formula, symmetry, system, functional, calculated electronic band gap [eV], experiment
Au2 Ba1 Si2 Sr1, "P-6m2, hexagonal", -, GGA-PBEsol, 0.00, -
Fe1 H4 K2 O10 S2, "P-1, triclinic", -, HSE, 4.30, -
N4 Nb3 Zr1, "Pm-3m, cubic", on the lattice of ZrSc3N4, LDA (VWN), 0.00, -
Cr1 F6 Li2 Na1, "R-3, rhombohedral", on the lattice of NaLi2MoF6, MS1, 3.95, -
Mn3 Nb1 Te4, "P-43m, cubic", -, HSE, 0.00, -
C10H10O2S2, "C2/c, monoclinic", -0.75% biaxial strain in the (010) plane, DD-r2SCANH, 6.33, -
BiNbO4 (bismuth orthoniobate), "P-1, triclinic", -, HSE, 3.82, "optical gap 3.36 eV (at an unstated temperature, by diffuse reflectance, on a polycrystal)"
Au4 Ca5 Ga1, "P4/mmm, tetragonal", -, LDA (VWN), 0.00, -